[HSEsol] Bi4AsTe4I [C2/m], +1% biaxial strain in the (100) plane (remark: doubtful: the step to a band edge, which was taken from another method's bands, may not hold here): theoretical bandgap energy = 0.00 eV
[TASK] graphite (C) [P63/mmc]: theoretical bandgap energy = 0.00 eV [experiment: band gap = 0.0 eV (graphite, 0 K)]
[DFT (LDA)] LiSbTe2 [C2]: theoretical bandgap energy = 0.28 eV
[rSCAN] Pb2Si4C3Ge3 [P3m1]: theoretical bandgap energy = 0.00 eV
[DFT-HSE06] SnPbS2 [Pmn21]: theoretical bandgap energy = 1.52 eV [experiment: SnPbS2 (Pnma): optical gap = 1.05 eV]
[DFT-PBE] AlYO3 [P3m1]: theoretical bandgap energy = 2.64 eV
[DFT-HSE06] ZrTiS6, sheet: theoretical bandgap energy = 1.49 eV
[DFT-PBE] HfZr2SiO8 [P-4m2]: theoretical bandgap energy = 1.71 eV
[DFT (LDA)] LiBSe2 [P3m1], -1.5% isotropic strain within the (0001) plane (remark: doubtful: the gap is so narrow that the bands may be crossed or inverted): theoretical bandgap energy = 0.05 eV
[HSE06+D3(BJ)-ATM] CuGaSSe [Cc], -0.75% isotropic strain within the (001) plane: theoretical bandgap energy = 1.56 eV [experiment: unstrained CuGaSSe (I-42d): optical gap = 1.92 eV (temperature not clearly stated, probably 77 K, absorption)]
[HSE06@PBE] ordered Ge0.5Si0.5O2 [Cmmm], +2.4% [001] uniaxial strain, lateral dimensions fixed: theoretical bandgap energy = 4.58 eV
[HSE06@PBE] SnMgSe2 [P4mm]: theoretical bandgap energy = 0.86 eV
[DFT-PBE] ordered PtGe0.5Si0.5 [Pmn21], -1.5% isotropic strain within the (010) plane: theoretical bandgap energy = 0.00 eV
[DFT-HSE06] Zn3S2Te [P3m1]: theoretical bandgap energy = 1.17 eV
[DFT (LDA)] NaZn2Ge2 [I4/mmm], +2% uniaxial strain along [001]: theoretical bandgap energy = 0.00 eV
[rSCAN] BPO4 [I222], +3% uniaxial strain along [100], other dimensions held: theoretical bandgap energy = 6.22 eV
[DFT-PBE] ordered Ga0.5Al0.5N [P3m1]: theoretical bandgap energy = 2.75 eV
[DFT-PBE] Li2V4O11 [C2/m]: theoretical bandgap energy = 1.32 eV
[DFT-r2SCAN] lanthanum niobate (LaNbO4) [Cmmm]: theoretical bandgap energy = 2.42 eV [experiment: LaNbO4 (monoclinic fergusonite, C2/c): band gap = 4.35 eV (powder, UV-vis diffuse reflectance)]
[DFT-PBE] Ca4HfO6 [R-3c]: theoretical bandgap energy = 3.79 eV
[GLLB-SC] zinc selenide (ZnSe), uniaxially strained by +1% along [111]: theoretical bandgap energy = 2.30 eV [experiment: unstrained ZnSe (F-43m): band gap = 2.7 eV (bulk)]
[RPBE] VPbPCl, 2D form: theoretical bandgap energy = 0.00 eV
[HSE06@PBE] SnSSe, 2D form, biaxially strained in plane by +2%: theoretical bandgap energy = 1.78 eV
[WC] LiLaGeP2 [Pmmm]: theoretical bandgap energy = 0.00 eV